Simulation summary

Formula & Space group & System & observed & Method & Remark & Result \\
\hline
B2 RuAl & Pm-3m & -1.5% biaxial strain in the (110) plane & unstrained RuAl (Pm-3m): volume 13.39 Å³/atom (diffraction) & DFT (LDA) & - & volume 13 Å³/atom \\
delafossite copper(I) aluminate & R$\bar{3}$m & ε$_{biax}$ = +1.5% in the (10$\bar{1}$0) plane & - & hybrid DFT (HSE06) & - & theoretical minimum vertical band gap 4.007 eV \\
Na$_{2}$In$_{3}$BrCl$_{4}$ & C2/m & - & - & DFT-PBEsol & - & volume 28 Å³/atom \\
In$_{2}$AgZn intermetallic & Pm & - & - & DFT (LDA) & doubtful & ⟨v$_{F}$⟩ 11.15 10⁵ m/s \\
Na$_{2}$Al$_{2}$SSe$_{3}$ & C2 & - & - & DFT-PBEsol & - & incompressibility 31 GPa \\
cobalt nitride Co$_{8}$N & Fm$\bar{3}$m & strained +1.5% in shear between [001] and [110] & - & hybrid DFT (HSE06) & doubtful: the cells may be in different spin or electronic states, so their differences needn't come from the stated change & average DOS within approximately ±0.2 eV of the Fermi level 0.152 states/eV per atom; spin polarization near E$_{F}$ 11.81 %; maximum spin magnetic moment on a single atom 2.026 μ_B; strain energy per atom -62.05 meV atom⁻¹; σ$_{shear}$ 4.340 GPa \\
cubic double perovskite Sr2MnWO6 & - & - & density 6.59 g/cm³ (cubic, (NH4)3FeF6 type, calculated from lattice constant), a = 8.01 Å (cubic, (NH4)3FeF6 type) & hybrid DFT (HSE06) & - & ρ$_{calc}$ 6.511 g/cm³; average distance from each atom to its closest neighbor 2.114 angstrom; cell parameter a 8.043 angstrom; mean interatomic distance between strontium and its 12 nearest neighbouring atoms 2.846 angstrom \\
lanthanum iridium boride LaIr$_{3}$B$_{2}$ & P6/mmm & - & - & LDA (VWN) & - & average DOS within approximately ±0.2 eV of the Fermi level 0.386 states/eV per atom \\
HfPb2 & Cmcm & - & - & DFT-PBEsol & without LO-TO splitting & highest optical phonon frequency at Γ 128 1/cm \\
yttrium palladium germanide YPd$_{2}$Ge$_{2}$ & I4/mmm & uniaxial [100] strain of -0.5% & - & hybrid DFT (HSE06) & without LO-TO splitting & highest optical phonon frequency at Γ 263 1/cm \\
cesium indium tungsten oxide CsInW$_{2}$O$_{8}$ & P$\bar{3}$m1 & - & - & DFT (r2SCAN) & - & static relative permittivity 6 \\
Pt$_{5}$Li intermetallic & P4/mmm & - & - & hybrid DFT (HSE06) & - & volume 15 Å³/atom \\
MoS$_{3}$ (molybdenum trisulphide) & Imma & +2% biaxial (001) strain at constant perpendicular cell length & - & DFT-PBEsol & - & theoretical VBM–CBM gap 0.0 eV \\
W2CrSe4Te2 & P3m1 & - & - & mTASK & not the ground state; doubtful & orientationally averaged effective hole mass (harmonic average) 1.440 mₑ \\
GaVO$_{4}$ (gallium vanadate) & Cmcm & - & - & PET-MAD-S 1.6+D3(BJ) (machine-learned potential) & - & lowest zone-center optical phonon frequency (negative if imaginary) 151.7 1/cm \\
SrRuO$_{3}$ (SRO) & Imma & - & SrRuO3 (orthorhombic, Pnma): density 6.484 g/cm³ & DFT (r2SCAN) & - & ρ$_{calc}$ 6.477 g/cm³; average distance from each atom to its closest neighbor 2.085 angstrom; cell parameter a 5.527 angstrom; cell length b 7.814 angstrom; unit cell dimension c 5.621 angstrom; average Ru-site bond length (6 nearest neighbors) 1.987 angstrom \\
sodium iridium sulfide NaIrS$_{2}$ & R3m & - & - & HLE17 & - & average electron effective mass 0.47 mₑ \\
SnO$_{2}$ (stannic oxide) & P1 & - & SnO2 (P42/mnm): band gap 3.6 eV (bulk) & HISS & - & theoretical minimum vertical band gap 5.166 eV \\
MgScCu$_{3}$Ag intermetallic & R3m & - & - & DFT (LDA) & doubtful: it includes the strain energy of another functional's geometry & energy of mixing ΔE$_{mix}$ (reference states: MgScCu$_{4}$ and MgScAg$_{4}$, both in space group F$\bar{4}$3m) 24.70 meV atom⁻¹ \\
MgCu$_{2}$GeTe$_{4}$ & I$\bar{4}$2m & - & - & PET-OMat-S (machine-learned potential) & without LO-TO splitting & highest optical phonon frequency at Γ 253 1/cm \\
BaPd$_{2}$Al intermetallic & P6$_{3}$/mmc & - & - & SCAN & - & volume 23 Å³/atom \\
CsIO3 & R3m & on the lattice of RbIO3 & unstrained CsIO3 (R3m): band gap 4.2 eV (powder) & hybrid DFT (HSE06) & doubtful: two programs disagree under PBEsol & theoretical VBM–CBM gap 4.1 eV \\
strontium palladium phosphide SrPd$_{2}$P$_{2}$ & P4/mmm & - & - & hybrid DFT (HSE06) & - & incompressibility 101 GPa \\
TiNb2B4 & Immm & - & - & DFT-PBEsol & without LO-TO splitting & highest optical phonon frequency at Γ 864 1/cm \\
barium lanthanum telluride BaLaTe$_{2}$ & R$\bar{3}$m & - & - & DFT (LDA) & - & E$_{f}$ -1.7 eV per atom \\
MnGa$_{2}$Se$_{4}$ (manganese gallium selenide) & I$\bar{4}$2m & - & - & DFT-PBEsol & - & total magnetic moment per atom 0.0 μB per atom \\
W$_{2}$OF$_{8}$ & C2/m & ε$_{biax}$ = +1.2% in the (001) plane & - & rVV10 & - & volume 16 Å³/atom \\
As$_{2}$Se$_{3}$ (arsenic(III) selenide) & P$\bar{3}$m1 & ε$_{biax}$ = +0.8% in the (0001) plane & - & SevenNet-l3i5+D3(BJ) (machine-learned potential) & without LO-TO splitting & highest optical phonon frequency at Γ 265 1/cm \\
Rb$_{2}$AgAsF$_{6}$ & Fm$\bar{3}$m & - & - & r2SCAN+D3(BJ)-ATM & - & E$_{f}$ -2.3 eV per atom \\
HfGeO$_{4}$ (hafnium germanate) & I$\bar{4}$m2 & - & - & DFT-PBEsol & - & E$_{f}$ -2.6 eV per atom \\
Cs2HgClBr3 & Immm & -1% biaxial strain in the (100) plane & - & DFT (r2SCAN) & - & volume 38 Å³/atom \\
LiAlTe2 & I4/mcm & - & - & B3PW91 & - & theoretical VBM–CBM gap 2.3 eV \\